{"formula": "TcPd9CAs", "sg": "Pmm2", "xc": "DFT-r2SCAN", "net spin moment [μ_B/atom]": 0.00}
{"formula": "PrFe2P2", "sg": "I4/mmm", "case": "without spin polarization", "xc": "DFT-r2SCAN", "cell volume per atom [A^3/atom]": 15.3}
{"formula": "CsPt4P", "sg": "P4/mmm", "case": "(001) surface", "xc": "DFT-r2SCAN", "surface energy [J/m^2]": 0.29}
{"formula": "Ba2InSbTe5", "sg": "Cmc21", "xc": "a fit to the RPA's screening (on r2SCAN's bands)", "reciprocal screening length [Å⁻¹]": 1.15}
{"formula": "ZrBeSi", "sg": "P63/mmc", "xc": "r2SCAN+rVV10", "cell volume per atom [A^3/atom]": 14.5}
{"formula": "Li5Pd8Bi3", "sg": "Pm-3m", "xc": "r2SCAN+rVV10", "cell volume per atom [A^3/atom]": 15.8}
{"formula": "CuSe2Cl", "sg": "P21/c", "xc": "r2SCAN+rVV10", "net spin moment [μ_B/atom]": 0.00}
{"formula": "CeRh", "sg": "Pm-3m", "case": "(110) face", "xc": "DFT-PBE", "surface energy [J/m^2]": 0.84}
{"formula": "BaAc2Pd3", "sg": "Cmcm", "xc": "r2SCAN+rVV10", "mass per unit volume [g/cm3]": 8.84, "E_coh per atom [eV/atom]": 4.61, "electronic density of states at the Fermi level N(EF) [per eV per atom]": 0.552}
{"formula": "TlBi(PO4)2", "sg": "Pm", "xc": "r2SCAN+rVV10", "formation energy [eV/atom]": -1.95}
{"formula": "GaP with 20% AlP, doped with 10^17.72 cm⁻³ Be, grown at 1000 °C with anion share 0.45 and 10^−1 bar of hydrogen, annealed at 550 °C", "xc": "HSE (33% exact exchange) defect and phase energies in mass action", "μ − μ_sat [eV]": -0.778}
{"formula": "GaSb doped to 10^18.95 cm⁻³ with beryllium and grown at 600 °C with the anion chemical potential a fraction 0.5 of the way from the anion-poor to the anion-rich limit", "xc": "VASP (PBEsol with hybrid band edges)", "remark": "in holes, at the solubility limit", "log10 of the maximum achievable doping in cm⁻³": 19.74}
{"formula": "Si: silicon with 2 B added and 3 Si removed, structure 1c20d2", "xc": "DFT-r2SCAN", "energy referenced to the starting point [eV]": -0.60}
{"formula": "rock-salt barium polonide", "xc": "r2SCAN+rVV10", "net spin moment [μ_B/atom]": 0.00}
{"formula": "+3% strained diamond (111) surface with a mixed 1:1:1 F/NH2/OLi termination", "xc": "DFT-PBEsol", "remark": "counted from the hydrogen-terminated face", "Δ(surface stress) [N/m]": -7.77}
{"formula": "HfPd", "sg": "Pmma", "xc": "r2SCAN+rVV10", "formation energy [eV/atom]": -0.62, "experimental value": "HfPd (Cmcm): formation enthalpy -134.8 kJ/mol (high-temperature mixing calorimetry at 1400 K)"}
{"formula": "ThCoSi3", "sg": "I4mm", "xc": "DFT-r2SCAN", "net spin moment [μ_B/atom]": 0.00}
{"formula": "Zr3Cu4Si2", "sg": "P-62m", "xc": "DFT-r2SCAN", "mass per unit volume [g/cm3]": 7.00, "signed distance to the hull of all other phases (positive above) [meV/atom]": -16, "E_coh per atom [eV/atom]": 5.23, "electronic density of states at the Fermi level N(EF) [per eV per atom]": 0.37}
{"formula": "BeSiN2", "sg": "P41212", "xc": "DFT-r2SCAN", "net spin moment [μ_B/atom]": 0.00}
{"formula": "Bi2MgTiO6 (bismuth magnesium titanate)", "sg": "P21/c", "xc": "DFT-r2SCAN", "formation energy [eV/atom]": -2.23}
{"formula": "film of TiN 1 nm thick with aluminum and sulfur co-segregated at its Σ5(210) grain boundaries", "xc": "DFT-PBE", "copper solution energy E_sol [eV]": 0.955, "energy barrier for Cu migration [eV]": 0.895, "EGB [J/m^2]": -0.677}
{"formula": "MgCu4As2", "sg": "R-3m", "xc": "DFT-r2SCAN", "mass per unit volume [g/cm3]": 6.88, "E_coh per atom [eV/atom]": 3.42, "electronic density of states at the Fermi level N(EF) [per eV per atom]": 0.211}
{"formula": "MgZn4Cl10", "sg": "R-3m", "xc": "r2SCAN+rVV10", "net spin moment [μ_B/atom]": 0.00}
{"formula": "Th3In", "sg": "Pm-3n", "xc": "DFT-PBE", "net spin moment [μ_B/atom]": 0.00}
{"formula": "Mg2Pt2GeSi", "sg": "P21/m", "xc": "DFT-r2SCAN", "cell volume per atom [A^3/atom]": 16.5}
{"formula": "0.64 µm of Ga4As3P, doped to 1e15 cm⁻³", "xc": "band-to-band tunnelling in the simulated diode, from HSE06-matched PBE bands", "base-10 logarithm of the tunnel current density at breakdown [A/cm²]": -18.3}
{"formula": "LaRhAs", "sg": "P4/nmm", "xc": "r2SCAN+rVV10", "net spin moment [μ_B/atom]": 0.31}
{"formula": "CaAlSiH", "sg": "P3m1", "xc": "r2SCAN+rVV10", "formation energy [eV/atom]": -0.48}
{"formula": "LaMgSi", "sg": "I4/mmm", "xc": "DFT-r2SCAN", "mass per unit volume [g/cm3]": 4.26, "signed distance to the hull of all other phases (positive above) [meV/atom]": 21, "E_coh per atom [eV/atom]": 4.02, "electronic density of states at the Fermi level N(EF) [per eV per atom]": 0.43}
{"formula": "h-BN strained by (+1, 0)% with C substituting for B at (0,0), (1,0), (1,1) and for N at (0,-1), (0,0), (1,1), O for N at (2,1) and Be for B at (1,-1)", "xc": "ΔSCF with r2SCAN", "triplet energy relative to the ground state [eV]": 2.20}
{"formula": "ThTe (thorium monotelluride)", "sg": "Pm-3m", "case": "(210) face", "xc": "r2SCAN+rVV10", "work function φ [eV]": 3.42}
{"formula": "H–Si–O–Si(NH)–OCH3 dimer under −1% strain", "xc": "VASP (PBE, half hole)", "N 1s BE shift [eV]": -1.22, "2p core-level shift (CLS) of the right-hand silicon atom [eV]": 1.81}